WRh5 [P-62m]
functional: r2SCAN+rVV10+SOC
density of states within about 0.4 eV of the Fermi energy: 0.983 states/eV per atom

Cu₄Ti₃Ge₂ [P31m]
functional: DFT (r2SCAN)
density of states within about 0.4 eV of the Fermi energy: 0.498 states/eV per atom

Al₂InNiIr₂Ti₃ [Amm2]
functional: DFT (r2SCAN)
density of states within about 0.4 eV of the Fermi energy: 0.359 states/eV per atom

rock-salt ScS [Fm-3m], Li substituting for Sc, 12.5% Li
functional: DFT (PBEsol)
density of states within about 0.4 eV of the Fermi energy: 0.431 states/eV per atom

Al₈WTaTi₂ [Pm]
functional: DFT (PBEsol)
density of states within about 0.4 eV of the Fermi energy: 0.539 states/eV per atom

AlAg [Fmm2]
functional: DFT (PBEsol)
remark: doubtful: it relaxed to a cell whose proportions differ from the given one's by over 8%
density of states within about 0.4 eV of the Fermi energy: 0.348 states/eV per atom

VMo₃Se₈ [P6̄m2]
functional: DFT (r2SCAN)
remark: doubtful: the average over energy may be far from the value at the Fermi level itself, and can even change the other way
density of states within about 0.4 eV of the Fermi energy: 0.116 states/eV per atom
spin polarization ratio near the Fermi energy: -18.62 %

InPd₂Y₂ [P4/mbm], Ni_Pd center, sublattice concentration 1/12
functional: HSE12
density of states within about 0.4 eV of the Fermi energy: 0.381 states/eV per atom

Ge₅Se₆ [C2/m], V_Ge⁰ center (site 3 of 3), 33 atoms/cell
functional: hybrid DFT (HSE06)
density of states within about 0.4 eV of the Fermi energy: 0.349 states/eV per atom

PdNiY₂Si [Cm]
functional: DFT (PBEsol)
density of states within about 0.4 eV of the Fermi energy: 0.675 states/eV per atom
mixing energy relative to Y₂Ni₂Si and Y₂Pd₂Si in the Immm structure: 1.595 meV/atom

TaMoN [P4/nmm], Li substituting for Mo, 1 in 8
functional: DFT (r2SCAN)
density of states within about 0.4 eV of the Fermi energy: 0.332 states/eV per atom

GaIrSr₂O₆ [C2/m]
functional: DFT (r2SCAN)
density of states within about 0.4 eV of the Fermi energy: 0.315 states/eV per atom
spin polarization ratio near the Fermi energy: -79.27 %
max. atomic spin moment ms: 0.926 Bohr magnetons

Heusler TiCo2Al [Fm-3m]
functional: MS-PBEl
density of states within about 0.4 eV of the Fermi energy: 0.342 states/eV per atom
spin polarization ratio near the Fermi energy: 93.75 %
max. atomic spin moment ms: 0.774 Bohr magnetons
experiment: ordered moment 0.35 μB (for Co)

TaRb₂F₂Br₄ [C2/m], Cl_Br center (site 2 of 2), sublattice concentration 1/16
functional: DFT (PBEsol)
density of states within about 0.4 eV of the Fermi energy: 0.313 states/eV per atom

La₈Ge₅Te [I4̄], V_La⁰ center (9-fold site), 28 atoms/cell
functional: WC
density of states within about 0.4 eV of the Fermi energy: 0.630 states/eV per atom

Ru₂Cl₅I [Amm2], V_Cl⁰ center (site 3 of 3), 32 atoms/cell
functional: DFT-LDA
density of states within about 0.4 eV of the Fermi energy: 0.778 states/eV per atom